First-principles data

Formula & Symmetry & System & Method & Remark & Result & measured \\
\hline
TaWN2 & Pmm2 & neutral Ta vacancy (site 1 of 2), 24-atom cell & r2SCAN meta-GGA & - & density of states within about 0.4 eV of the Fermi energy 0.202 states/eV per atom & - \\
RuVN & I-4m2, no. 119 & (100) surface, 4.0 Å thick film & DFT (PBE) & - & surface energy per unit area 1.56 J/m² & - \\
FeGe2TaO6 & Fm-3m, no. 225 & - & RPBE & - & maximum site-projected spin moment 0.910 μ_B & - \\
SiO2 (silicon dioxide) & - & (100) surface slab, approximately 8 Å thick, with S on the outermost O sites & r2SCAN meta-GGA & - & ionization potential 4.64 eV & - \\
Hf3ZrS5Se3 & Pm & neutral S vacancy (site 4 of 5), 24-atom cell & PW91 & doubtful: the moment doesn't fit the electron count, so bands are partly filled on this k-mesh & net magnetic moment of the simulation cell (spin only) 1.533 μ_B; maximum site-projected spin moment 0.223 μ_B & - \\
EuGe2-type barium disilicide & - & neutral barium interstitial (Ba_i), 54-site supercell & PBE+D3(BJ) & - & density of states within about 0.4 eV of the Fermi energy 0.343 states/eV per atom & - \\
Ge3Si & P63mc & (10-10) surface, 10.4 Å film, hydrogen-capped & PW91 & - & ionization potential 4.50 eV & - \\
3R-molybdenum diselenide & R3m, no. 160 & 2D slab, 4-layer & DFT-LDA & doubtful & EA 4.45 eV & - \\
Ge2Si3 & C2/m & (001) surface, 16.0 Å film, hydrogen-capped & r2SCAN meta-GGA & - & ionization potential 4.86 eV & - \\
V3S4 (trivanadium tetrasulfide) & P63/m, no. 176 & (0001) surface, 8.0 Å thick film & vdW-DF & - & density of states within about 0.2 eV of the Fermi energy 0.929 states/eV per atom & - \\
InGaP2 & Pmn21 & (100) surface, 4.0 Å film & DFT (PBEsol) & - & ionization potential 5.52 eV & - \\
fcc nickel & - & (111) surface, 4.1 Å thick film & r2SCAN meta-GGA & - & computed E_gap 0.00 eV & bulk Ni (Fm-3m): band gap 0 eV (a metal, no gap) \\
MoWS2Se2 & P-6m2, no. 187 & antimony atom occupying a tungsten lattice site (Sb_W), with 11.1% antimony & PBE+D3(BJ) & - & unit cell dimension a 3.253 angstrom; lattice constant c 12.35 angstrom; mean dopant-site bond length (CN = 6) 2.578 angstrom; ΔV/V (per-atom volumes) 1.738 % & - \\
β′-ZnCu & - & (110) surface, 10.3 Å thick film & DFT (PBEsol) & - & E_vac − E_F 4.79 eV & - \\
GaTlAu & Imma, no. 74 & - & PET-OMAD-S (machine-learned potential) & doubtful: the cell and its end members may not have kept one structure & E_mix (ref. AuTl2 and AuGa2, both I4/mcm) 33.38 meV atom⁻¹ & - \\
AlGa5N6 & P31m, no. 157 & neutral vacant gallium site (Va_Ga) (site 1 of 2), 36 atoms per supercell, pure elements as reference & DFT (PBEsol) & - & E_f 7.59 eV & - \\
MgZn3S2Te2 & P3m1 & (11-20) surface, 10.4 Å film & DFT (PBE) & - & EA 3.58 eV & - \\
fcc iridium & - & (001) surface, 15.3 Å thick film & DFT (PBEsol) & - & surface energy per unit area 3.26 J/m² & - \\
γ-tellurium dioxide & - & (010) surface, 10.2 Å thick film & MS2 & - & EA 2.95 eV & - \\
ferroelectric LiTaO3 & R3c & (11-20) surface, 7.7 Å film & PBE0@PBE & - & computed min. direct gap 5.641 eV & bulk LiTaO3 (R3c): smallest direct gap 4.9 eV (298 K) \\
Zr2CO & P4/mmm & neutral O interstitial, 32-atom cell, from the pure elements & vdW-DF2 & doubtful: it includes the strain energy of another functional's geometry & E_f -1.25 eV & - \\
rock-salt magnesium telluride & - & (001) surface, 14.9 Å thick film & DFT (PBE) & - & EA 4.48 eV & - \\
NiCoSi4 & C2/m, no. 12 & - & DFT-LDA & - & unit cell dimension a 12.45 angstrom; lattice parameter b 3.751 angstrom; lattice constant c 6.500 angstrom; mass density 5.113 g/cm^3; ⟨d_NN⟩ 2.281 angstrom; conventional-cell β 100.1 ° & - \\
α-aluminium oxide & - & (0001) surface, 4.3 Å thick film & r2SCAN meta-GGA & - & ionization potential 5.83 eV & - \\